DFT (PBEsol) run on Cs₂PdC₂ (P-3m1) (remark: without LO-TO splitting) finished: top zone-centre optical mode = 1824 cm-1; vs experimental value: highest zone-centre phonon = 1841 cm⁻¹ (powder, Raman)
non-SCC DFTB (tight binding) run on w-boron nitride (P6₃mc), ε_biax = -2% in the (10-10) plane (remark: without LO-TO splitting) finished: top zone-centre optical mode = 1010 cm-1; vs experimental value: unstrained BN (hexagonal, AA' stacking, P63/mmc): highest zone-centre phonon = 1366 cm⁻¹ (Raman spectroscopy)
DFT (PBEsol) run on NaIn (Fd-3m), +2.4% biaxial strain in the (001) plane (remark: without LO-TO splitting) finished: top zone-centre optical mode = 170 cm-1
DFT (PBEsol) run on thallium indium disulfide-III (P6₃/mmc) (remark: without LO-TO splitting) finished: top zone-centre optical mode = 279 cm-1
PET-OMAD-S (machine-learned potential) run on Ga₂AlN₃ (P3m1) (remark: without LO-TO splitting) finished: top zone-centre optical mode = 736 cm-1
PET-OMAD-S (machine-learned potential) run on CdHgSe2 (R3m) (remark: without LO-TO splitting) finished: top zone-centre optical mode = 180 cm-1
DFT (PBEsol) run on Sc₂GaN₃ (I4/mmm) (remark: without LO-TO splitting) finished: top zone-centre optical mode = 647 cm-1
DFT (PBEsol) run on beta′-MgAg, under 10 GPa (remark: without LO-TO splitting) finished: top zone-centre optical mode = 254 cm-1